We ran MACE-MPA-0+D3(BJ) (machine-learned potential) on ordered In$_{0.25}$Ga$_{0.75}$S (space group P3m1, no. 156) ([1$\bar{1}$00] axis strained uniaxially by +1.5%) and found that its strain energy is 1.414 meV per atom and its longitudinal stress in uniaxial tension (+) or compression (−) is 1.288 GPa. When ordered Hf$_{0.75}$Zr$_{0.25}$N (space group I4/mmm, no. 139) is calculated with PET-OMat-S (machine-learned potential), the mean atomic volume is 11.8 A^3/atom. We ran SCAN on cubic AlP and found that its mean atomic volume is 20.5 A^3/atom. We ran vdW-DF on GeWSe$_{4}$ (space group P2/m, no. 10) and found that its mean atomic volume is 26.0 A^3/atom. We ran DFT-PBE on MgZnAsF (space group P-6m2) and found that its mean atomic volume is 19.4 A^3/atom. We ran DFT-r2SCAN on Ga$_{2}$AlSbAs$_{2}$ (space group I$\bar{4}$m2, no. 119) and found that its mean atomic volume is 24.8 A^3/atom. When HfNbIr$_{2}$O$_{8}$ (space group C2/m, no. 12) ([001] axis strained uniaxially by -1%) is calculated with DFT-PBE, the electronic DOS in a window of about ±0.4 eV centered on the Fermi energy is 0.305 states/eV per atom, the strain energy is 0.363 meV per atom and the longitudinal stress in uniaxial tension (+) or compression (−) is -0.902 GPa. When TlGaSe$_{2}$ (space group I222, no. 23) ([010] axis strained uniaxially by +1%) is calculated with PET-OMat-S (machine-learned potential), the mean atomic volume is 27.7 A^3/atom. In the lab, unstrained TlGaSe2 (I4/mcm) shows a volume of 26.01 Å³/atom (diffraction). When PbGe (space group I$\bar{4}$m2, no. 119) is calculated with DFT-r2SCAN, the electronic DOS in a window of about ±0.2 eV centered on the Fermi energy is 0.475 states/eV per atom and the ⟨v$_{F}$⟩ is 12.01 10⁵ m/s. When In3GaSe3S (space group P3m1) (+3% biaxial strain in the (0001) plane, other dimensions held) is calculated with PBE+D4 (remark: doubtful: the gap is so narrow that the bands may be crossed or inverted), the calculated E$_{g}$^dir is 0.040 eV. We ran mBJ on CdMnS$_{2}$ (space group Cm, no. 8) (in the CdZnS$_{2}$ lattice) and found that its maximum site-projected spin moment is 4.424 Bohr magnetons. We ran DFT (LDA) on Cu$_{4}$In$_{3}$GaO$_{8}$ (space group P2/m, no. 10) (remark: doubtful: the gap is so narrow that the bands may be inverted) and found that its m$_{h}$* (harmonic average over directions) is 1.401 m_e. We ran DFT-PBE on Mg$_{2}$Zn$_{2}$TeSe$_{3}$ (space group Fmm2, no. 42) (biaxially strained by +1.5% in the (001) plane, cell otherwise fixed) and found that its ⟨d$_{NN}$⟩ is 2.574 Å, its distance from zinc to the closest atom in its first coordination shell is 2.525 Å and its largest Zn–ligand distance in the first coordination shell is 2.680 Å. We ran DFT-PBE on GdScO$_{3}$ (space group Pnma, no. 62) and found that its maximum site-projected spin moment is 6.776 Bohr magnetons. When hcp Rh ([0001] axis strained uniaxially by -1%) is calculated with revPBE, the calculated bandgap energy is 0.00 eV. In experiments on unstrained Rh (Fm-3m), the band gap is 0 eV (a metal, no gap). When FeCo2Au4 (space group R-3m) is calculated with EAM (force field), the softest optical mode frequency at q = 0 (negative if unstable) is 29.93 1/cm. When Ta (space group Fm-3m) is calculated with DFT-PBEsol, the electronic DOS in a window of about ±0.2 eV centered on the Fermi energy is 1.198 states/eV per atom and the ⟨v$_{F}$⟩ is 5.749 10⁵ m/s. When alpha-cadmium(II) sulfate (uniaxial [001] strain of -3%) is calculated with MACE-MPA-0 (machine-learned potential), the mean atomic volume is 12.6 A^3/atom. In experiments on unstrained CdSO4 (Pmn21), the volume is 12.12 Å³/atom (diffraction). When VSnS$_{4}$ (space group P$\bar{3}$m1, no. 164) is calculated with DFT-r2SCAN (remark: doubtful: it includes the strain energy of another functional's geometry), the formation enthalpy is -0.69 eV/atom. We ran DFT-PBEsol on ordered Mg$_{0.5}$Zn$_{0.5}$S (space group P$\bar{4}$m2, no. 115) and found that its mean atomic volume is 21.2 A^3/atom. When GeSSe (space group P-3m1) is calculated with PBE+D3(BJ), the mean atomic volume is 20.8 A^3/atom. We ran PET-MAD-S 1.6 (machine-learned potential) on ZrTaWC3 (space group P-3m1) (P-3m1 order with 33% unlike pairs) and found that its mean atomic volume is 11.4 A^3/atom. We ran DFT-PBEsol on chalcopyrite MgSiN$_{2}$ and found that its mean atomic volume is 10.6 A^3/atom. When ordered Cd$_{0.5}$Hg$_{0.5}$S (space group Cm, no. 8) ([100] axis strained uniaxially by +1%) is calculated with DFT-r2SCAN, the mean atomic volume is 25.9 A^3/atom. We ran AM05 on melilite-type Ba$_{2}$ZnGe$_{2}$O$_{7}$ and found that its m$_{h}$* (harmonic average over directions) is 3.284 m_e. We ran DFT-PBEsol on Mo$_{5}$B$_{6}$ (space group Cmmm, no. 65) (remark: without LO-TO splitting) and found that its highest-frequency Γ mode without LO–TO splitting is 783 1/cm. When PdRuFe$_{4}$ (space group Cmme, no. 67) ((001) plane strained biaxially by +2.4%) is calculated with DFT (LDA), the electronic DOS in a window of about ±0.4 eV centered on the Fermi energy is 1.030 states/eV per atom, the spin polarization P close to the Fermi level is -16.93 % and the maximum site-projected spin moment is 2.796 Bohr magnetons. We ran PBE+U on Gd$_{6}$Ru$_{2}$Ga (space group Immm, no. 71) and found that its total magnetic moment per atom is 4.89 μB/atom. When LiAl (space group Fd$\bar{3}$m, no. 227) (in the LiGa lattice) is calculated with RPBE, the electronic DOS in a window of about ±0.2 eV centered on the Fermi energy is 0.179 states/eV per atom and the ⟨v$_{F}$⟩ is 5.385 10⁵ m/s. When ZrMoSe2Te2 (space group Cm) is calculated with PBE+D3(BJ), the mean atomic volume is 23.9 A^3/atom. We ran DFT-PBE on B1 CaS ((001) plane strained biaxially by -0.75%) and found that its softest optical mode frequency at q = 0 (negative if unstable) is 209.1 1/cm, its relative permittivity ε$_{r}$ (electronic contribution, averaged over directions) is 5.051, its n$_{avg}$ (long-wavelength limit, mean over directions) is 2.248 and its birefringence n$_{∥}$ − n$_{⊥}$ relative to the optic axis is -0.007. When Ba$_{2}$SbI (space group P4/mmm, no. 123) ((001) plane strained biaxially by +1.6%) is calculated with DFT-PBE (remark: doubtful), the electronic DOS in a window of about ±0.2 eV centered on the Fermi energy is 0.136 states/eV per atom.